tetragonal NaZn2Ge2 [#139], -1% [001] uniaxial strain | DFT (LDA) | volume: 17.8 Å³/atom
trigonal CdHgSe2 [#156], -2.4% [1-100] uniaxial strain | Stillinger-Weber (force field) | volume: 27.6 Å³/atom
GeSiO4 [C2], -1% biaxial strain in the (001) plane | DFT-PBEsol | volume: 15.3 Å³/atom
orthorhombic Nd2NiO4 [#69], at 10 GPa | DFT-PBEsol | volume: 11.6 Å³/atom [experiment: Nd2NiO4 (Cmce) at ambient pressure: volume 13.00 Å³/atom (diffraction)]
monoclinic YScAl2N4 [#5] | DFT-PBEsol | volume: 10.7 Å³/atom
tetragonal Ba2InPO6 [#123] | PET-OMat-S (machine-learned potential) | volume: 13.8 Å³/atom
trigonal W3CrN4 [#156] | PET-OMat-S (machine-learned potential) | volume: 11.6 Å³/atom
YCd3 [Fm-3m], at 3 GPa | DFT-r2SCAN | volume: 21.7 Å³/atom [experiment: YCd3 (Fm-3m) at ambient pressure: volume 25.45 Å³/atom (diffraction)]
orthorhombic GaAlAsSb [#24] | MS2 | volume: 25.6 Å³/atom
trigonal CdHgSSe [#156], -1.5% [11-20] uniaxial strain | DFT-PBE | volume: 28.3 Å³/atom
trigonal Ti8Al4CN3 [#164], +2% equibiaxial strain in (0001) | CHGNet 0.3.0 (machine-learned potential) | volume: 13.7 Å³/atom
WMoS2Se2 [P-6m2], -1% biaxial strain in the (0001) plane | rev-vdW-DF2 | volume: 19.2 Å³/atom
tetragonal InGa3Al2N6 [#115], -2.25% equibiaxial strain in (110) | PET-OMat-S (machine-learned potential) | volume: 11.7 Å³/atom
TaNb2WRu2 [P4mm], -0.75% biaxial strain in the (110) plane | DFT-r2SCAN | volume: 16.0 Å³/atom
orthorhombic MoTi2VO8 [#35] | PET-OMat-S (machine-learned potential) | volume: 10.9 Å³/atom
orthorhombic HfTaSi2 [#47] | LAK | volume: 16.8 Å³/atom
rhombohedral Zr3Sn3N8 [#146] | DFT-PBE | volume: 15.9 Å³/atom
rhombohedral NiCu2Al2 [#160] | EAM (force field) (remark: doubtful: it relaxed to a cell whose proportions differ from the given one's by over 8%) | volume: 13.7 Å³/atom
tetragonal CaPd2As2 [#139], +1% equibiaxial strain in (001) | DFT-PBE | volume: 19.9 Å³/atom
Fe2Ni [Fm-3m] | DFT-r2SCAN | volume: 13.7 Å³/atom
tetragonal CuAgCl2 [#123] | DFT-PBEsol | volume: 18.2 Å³/atom
Sc2O3 [R-3c], at 6 GPa | DFT-PBEsol | volume: 11.2 Å³/atom [experiment: Sc2O3 (Ia-3) at ambient pressure: volume 11.92 Å³/atom (diffraction)]
orthorhombic TiWO5 [#26], +1% equibiaxial strain in (001) | DFT-PBE | volume: 16.8 Å³/atom
B2 FeRh [#221] | DFT-PBE | volume: 13.6 Å³/atom [experiment: volume 13.41 Å³/atom (diffraction)]
monoclinic AlGa3O6 [#6] | SevenNet-l3i5 (machine-learned potential) | volume: 10.3 Å³/atom
monoclinic AsSb3SeTe5 [#8] | DFT (LDA) | volume: 29.3 Å³/atom
tetragonal YAlO3 [#140] | DFT-PBEsol | volume: 10.0 Å³/atom [experiment: YAlO3 (P63/mmc): volume 12.34 Å³/atom (diffraction)]
cubic NbAg7 [#229] | MACE-MPA-0 (machine-learned potential) | volume: 18.5 Å³/atom
tetragonal SrCaZr2O6 [#123] | MACE-MPA-0 (machine-learned potential) | volume: 14.6 Å³/atom
Mn2NiZnAl4 [Pmmm], -1.5% biaxial strain in the (001) plane | DFT-PBE | volume: 13.3 Å³/atom
tetragonal perovskite BaTiO3, +1.6% equibiaxial strain in (110) | PET-OMat-S+D3(BJ) (machine-learned potential) | volume: 13.4 Å³/atom [experiment: unstrained BaTiO3 (P4mm): volume 12.86 Å³/atom (diffraction)]
rhombohedral Pb3Si4C3Ge4 [#160] | rVV10 | volume: 20.1 Å³/atom